- Ba₂La₂MnO₆ in I4/mmm, #139, -1.5% [110] uniaxial strain: GGA-PBEsol length of lattice vector a 3.756 Å, lattice constant c 25.52 Å, crystal density 6.490 g/cm3, nearest-neighbor distance averaged over all atoms 2.262 Å, shortest Mn–neighbor distance in the first coordination shell 1.878 Å, maximum first-shell bond length around manganese 1.878 Å
- K3NaTe2O6 in P-3: r²SCAN length of lattice vector a 6.116 Å, lattice constant c 6.775 Å, crystal density 3.719 g/cm3, nearest-neighbor distance averaged over all atoms 2.145 Å
- InGa₃Se₃S in P3m1, #156, +3% [11̄00] uniaxial strain: PBE+D3(BJ) length of lattice vector a 3.867 Å, lattice constant c 15.82 Å, crystal density 4.896 g/cm3, nearest-neighbor distance averaged over all atoms 2.488 Å, shortest S–neighbor distance in the first coordination shell 2.407 Å, maximum first-shell bond length around sulfur 2.445 Å
- hafnium(IV) chloride (HfCl₄) in P2/c, #13, +0.5% [001] uniaxial strain: PBE+D3(BJ) length of lattice vector a 6.296 Å, b-axis length 7.322 Å, lattice constant c 6.207 Å, crystal density 3.933 g/cm3, nearest-neighbor distance averaged over all atoms 2.385 Å, shortest Cl–neighbor distance in the first coordination shell 2.317 Å; vs measured: HfCl4 (P2/c): a = 6.327, b = 7.377, c = 6.2 Å (diffraction, on the paper's own axes); unstrained HfCl4 (P2/c): density = 3.9 g/cm³
- Li₂NiIn in F4̄3m, #216, (111) plane strained biaxially by +2.4%: GGA-PBEsol length of lattice vector a 6.199 Å, crystal density 5.230 g/cm3, nearest-neighbor distance averaged over all atoms 2.611 Å, shortest Ni–neighbor distance in the first coordination shell 2.600 Å, maximum first-shell bond length around nickel 2.712 Å, strain perpendicular to the (111) plane -0.980 %
- MnFePd₃Ni₃ in Amm2, #38: GGA-PBE length of lattice vector a 3.742 Å, b-axis length 7.562 Å, lattice constant c 7.431 Å, crystal density 9.573 g/cm3, nearest-neighbor distance averaged over all atoms 2.587 Å, shortest Mn–neighbor distance in the first coordination shell 2.587 Å
- Ti₃NiSi₄ in Pm, #6, (001) plane strained biaxially by -1%: GGA-PBEsol length of lattice vector a 4.891 Å, b-axis length 3.829 Å, lattice constant c 6.000 Å, crystal density 4.757 g/cm3, nearest-neighbor distance averaged over all atoms 2.415 Å, shortest Ti–neighbor distance in the first coordination shell 2.465 Å
- hexagonal trilithium phosphide in P6₃/mmc, #194: GGA-PBEsol length of lattice vector a 4.229 Å, lattice constant c 7.557 Å, crystal density 1.470 g/cm3, nearest-neighbor distance averaged over all atoms 2.475 Å, shortest P–neighbor distance in the first coordination shell 2.442 Å, maximum first-shell bond length around phosphorus 2.745 Å; vs measured: a = 4.26, c = 7.58 Å (Na3As type), density = 1.43 g/cm³ (hexagonal)
- ordered In₀.₅Ga₀.₅As in C2, #5, C2 configuration: GGA-PBE length of lattice vector a 13.31 Å, b-axis length 5.957 Å, lattice constant c 8.466 Å, crystal density 5.225 g/cm3, nearest-neighbor distance averaged over all atoms 2.539 Å, lattice angle β of the conventional cell 108.2 deg
- Mo₂Ru₂CP₃ in P3m1, #156, (0001) plane strained biaxially by +2.25%: r²SCAN length of lattice vector a 3.290 Å, lattice constant c 11.59 Å, crystal density 7.628 g/cm3, nearest-neighbor distance averaged over all atoms 2.348 Å, shortest Ru–neighbor distance in the first coordination shell 2.313 Å, maximum first-shell bond length around ruthenium 2.384 Å
- magnesium metagermanate (MgGeO₃) in R32, #155: GGA-PBEsol length of lattice vector a 5.012 Å, lattice constant c 13.36 Å, crystal density 4.966 g/cm3, nearest-neighbor distance averaged over all atoms 1.933 Å, shortest Mg–neighbor distance in the first coordination shell 1.978 Å, maximum first-shell bond length around magnesium 2.178 Å; vs measured: MgGeO3 (ilmenite, R-3): density = 4.97 g/cm³
- PtPdGeSi in Pmn21: GGA-PBE length of lattice vector a 3.610 Å, b-axis length 5.742 Å, lattice constant c 6.155 Å, crystal density 10.47 g/cm3, nearest-neighbor distance averaged over all atoms 2.492 Å
- TaNbC in P3m1, #156: GGA-PBE length of lattice vector a 3.129 Å, lattice constant c 24.89 Å, crystal density 11.25 g/cm3, nearest-neighbor distance averaged over all atoms 2.196 Å, shortest Ta–neighbor distance in the first coordination shell 2.192 Å, maximum first-shell bond length around tantalum 2.199 Å
- trimagnesium diphosphide (Mg₃P₂) in P3̄m1, #164, (0001) plane strained biaxially by +0.5%: GGA-PBEsol length of lattice vector a 4.157 Å, lattice constant c 6.460 Å, crystal density 2.316 g/cm3, nearest-neighbor distance averaged over all atoms 2.588 Å, shortest P–neighbor distance in the first coordination shell 2.527 Å, maximum first-shell bond length around phosphorus 2.830 Å; vs measured: unstrained Mg3P2 (Ia-3): density = 2.02 g/cm³
- PbSi₅C₃Ge₃ in P3m1, #156, under an applied pressure of 8 GPa: rev-vdW-DF2 length of lattice vector a 3.037 Å, lattice constant c 21.98 Å, crystal density 5.689 g/cm3, nearest-neighbor distance averaged over all atoms 2.177 Å, shortest Ge–neighbor distance in the first coordination shell 2.399 Å, maximum first-shell bond length around germanium 2.621 Å
- RuCoNiSi₆ in P3m1, #156: GGA-PBEsol length of lattice vector a 3.823 Å, lattice constant c 9.518 Å, crystal density 5.337 g/cm3, nearest-neighbor distance averaged over all atoms 2.315 Å